DFT results

* SnPbCa2O6, (010) slab, about 12 Å thick (on the ordered crystal's own axes): rMS-RPBEl calculated band-gap energy 1.20 eV
* AlNi2P (space group P2_1/c, no. 14): HISS calculated band-gap energy 0.00 eV
* GeSi3 (space group P-4m2), (100) surface, 5.8 Å film, hydrogen-capped: HSEsol calculated band-gap energy 2.10 eV
* Ir5Mn, (010) slab, about 11 Å thick: DFT (LDA) calculated band-gap energy 0.00 eV
* VPt (space group P4/mmm), (110) surface, 13.2 Å film: hybrid DFT (HSE06) calculated band-gap energy 0.00 eV
* BiY2Te (space group R-3m, no. 166), (11-20) surface plane, 6.6 Å film: hybrid DFT (HSE06) calculated band-gap energy 0.00 eV
* Mn2PrGe2 (space group I4/mmm, no. 139): DFT (r2SCAN) calculated band-gap energy 0.00 eV
* ReSeTe (space group F-43m, no. 216), (001) surface plane, 10.2 Å film: DFT-PBEsol calculated band-gap energy 0.00 eV
* CdSnZnO3 (space group P21/m), (010) surface, 4.4 Å film: DFT-PBEsol calculated band-gap energy 1.21 eV
* magnesium iodide (MgI2) (space group R-3m, no. 166), isolated sheet, 1 layer: HSE06+D3 calculated band-gap energy 4.62 eV
* GaPt2Mg4Ge, (11-20) slab, about 11 Å thick (on the ordered crystal's own axes), with Hg for the outermost Mg: hybrid DFT (HSE06) calculated band-gap energy 0.00 eV
* VTe4 (space group P4/nbm, no. 125), isolated sheet, 2 layers: rVV10 calculated band-gap energy 0.00 eV
* Sr3SiO (space group Pnma), (100) surface, 10.6 Å film: hybrid DFT (HSE06) calculated band-gap energy 0.45 eV [lab value: bulk Sr3SiO (Pnma): band gap 0.84 eV (powder, diffuse reflectance)]
* Al4NiRh2Ru (space group P4mm, no. 99), (110) surface plane, 10.5 Å film: DFT (LDA) calculated band-gap energy 0.00 eV
* CaSr6Ba2 (space group C2/m, no. 12), (001) surface plane, 11.9 Å film: HSEsol calculated band-gap energy 0.00 eV
* Sn4Pt3 (space group C2/m, no. 12), (110) surface plane, 8.0 Å film: DFT (r2SCAN) calculated band-gap energy 0.00 eV
* gadolinium monosilicide (GdSi) (space group Pnma, no. 62): HISS calculated band-gap energy 0.00 eV
* ordered RbCl0.2I0.8 (space group Immm, no. 71), (001) surface plane, 12.7 Å film: hybrid DFT (HSE06) calculated band-gap energy 4.16 eV
* TaWSi2C4 (space group Cm): DFT-PBEsol calculated band-gap energy 0.00 eV
* LaCsSTe (space group R3m, no. 160), (11-20) surface plane, 8.9 Å film: hybrid DFT (HSE06) calculated band-gap energy 2.73 eV
* BiCuBa (space group P-6m2, no. 187), (11-20) surface plane, 11.6 Å film: DFT (r2SCAN) calculated band-gap energy 0.22 eV
* VTiNb2O8 (space group Cmmm, no. 65), (100) surface plane, 9.9 Å film: r²SCAN+D3(BJ)-ATM calculated band-gap energy 0.00 eV
* BeRb4P2, (11-20) slab, about 9 Å thick (on the ordered crystal's own axes): DFT-PBEsol calculated band-gap energy 0.33 eV
* IrNiCu4Ag (space group Cm): r²SCAN+rVV10 calculated band-gap energy 0.00 eV